Computed values

| Crystal | Symmetry | System | Method | Remark | Result | measured |
|---|---|---|---|---|---|---|
| GaBNAs | No. 187 | external pressure of 1 GPa | r2SCAN+D3(BJ) | - | cell parameter a 3.270 angstrom; calculated density 4.526 g cm⁻³; mean nearest-neighbour distance 1.888 angstrom; minimum distance from B to its nearest neighbors 1.888 angstrom; longest B bond length in the first coordination shell 1.888 angstrom; relative volume change -3.159 % | - |
| SnPbSi2CGe3 | No. 8 | - | HSE06 | - | V/N 22.0 Å³ per atom | - |
| NaRb2TlBr6 | No. 148 | - | HSE06 | - | theoretical smallest valence-to-conduction band gap at the same k-point 2.250 eV | - |
| RuCu4Al5 | No. 123 | - | PBEsol | - | average DOS within approximately ±0.2 eV of the Fermi level 0.212 states/eV per atom; GH 69.34 GPa; polycrystalline Young's modulus (Hill) 179.5 GPa; elastic constant C11 198.9 GPa; elastic constant C12 123.4 GPa; elastic constant C13 110.7 GPa | - |
| ScGaN2 | No. 38 | cell parameters taken from ScInN2 | HSE06 | - | theoretical electronic band gap 1.13 eV | - |
| Na4Mg2Zn2Sb3As | No. 42 | - | AM05 | - | V/N 26.4 Å³ per atom | - |
| Ir2Cd3 | P-3m1 | - | PBEsol | - | average DOS within approximately ±0.2 eV of the Fermi level 0.654 states/eV per atom; GH 32.99 GPa; polycrystalline Young's modulus (Hill) 91.44 GPa; elastic constant C11 185.7 GPa; elastic constant C12 135.1 GPa; elastic constant C13 67.87 GPa | - |
| Mg2HgZn2O5 | No. 160 | external pressure of 3 GPa | r2SCAN | - | lowest optical-branch frequency at the BZ center (negative for an imaginary mode) 12.82 1/cm | - |
| TaB4 (tantalum tetraboride) | No. 194 | - | HISS+SOC | without LO-TO splitting | maximum zone-center phonon frequency (no LO-TO splitting) 983 1/cm | - |
| PbSiO4 | C2221 | - | PBEsol | - | V/N 15.0 Å³ per atom | - |
| CrTiSi3C5 | No. 156 | +1% equibiaxial strain in (0001) | N12 | - | theoretical electronic band gap 0.00 eV | - |
| Cl (chlorine) | No. 14 | external pressure of 4.5 GPa | BEEF-vdW | - | V/N 23.7 Å³ per atom | Cl (Cmce) at ambient pressure: volume = 27.53 Å³/atom (22 K, diffraction) |
| TiMo2 | No. 129 | - | PET-MAD-S 1.6 (machine-learned potential) | - | elastic constant C44 66.55 GPa; isotropic Poisson ratio (VRH) 0.294; polycrystalline longitudinal sound velocity 5.462 km/s; aggregate shear-wave velocity VS 2.948 km/s; Debye temperature from elastic constants 387.6 K | - |
| CoSi (cobalt monosilicide) | No. 62 | -2.4% equibiaxial strain in (001) | optB88-vdW | - | theoretical electronic band gap 0.00 eV | - |
| InPS2Se2 | No. 1 | - | r2SCAN | - | V/N 26.9 Å³ per atom | - |
| MgCN2 (magnesium cyanamide) | No. 166 | - | HSE06 | - | theoretical electronic band gap 5.08 eV | - |
| Rb2AuCl | No. 63 | uniaxial strain ε = +1.2% along [010] | PET-OMAD-S (machine-learned potential) | without LO-TO splitting | maximum zone-center phonon frequency (no LO-TO splitting) 136 1/cm | - |
| In3Ga3P5As | No. 156 | - | HLE16 | - | directionally averaged hole effective mass (harmonic mean) 0.290 m0 | - |
| CsRbMg2Sb2 | No. 99 | - | DD-r2SCANH | - | theoretical electronic band gap 1.87 eV | - |
| SrMgPt2Si2 | P-3m1 | - | HSE06 | - | lowest optical-branch frequency at the BZ center (negative for an imaginary mode) 74.66 1/cm | - |
| Ga3AlSb2P2 | No. 35 | - | r2SCAN | without LO-TO splitting | maximum zone-center phonon frequency (no LO-TO splitting) 389 1/cm | - |
| skippenite (Bi2Se2Te) | No. 166 | +3.6% shear deformation between [1-100] and [11-20] | LDA | - | lowest optical-branch frequency at the BZ center (negative for an imaginary mode) 46.56 1/cm | - |
| MgRh2Ga | No. 225 | cell parameters taken from MgRh2Si | r2SCAN | - | average DOS within approximately ±0.2 eV of the Fermi level 0.255 states/eV per atom; mean magnitude of the group velocity on the Fermi surface 8.716 10⁵ m/s | - |
| In5AlAs2Sb4 | No. 156 | - | MACE-MPA-0 (machine-learned potential) | - | formation energy per atom -0.14 eV/atom | - |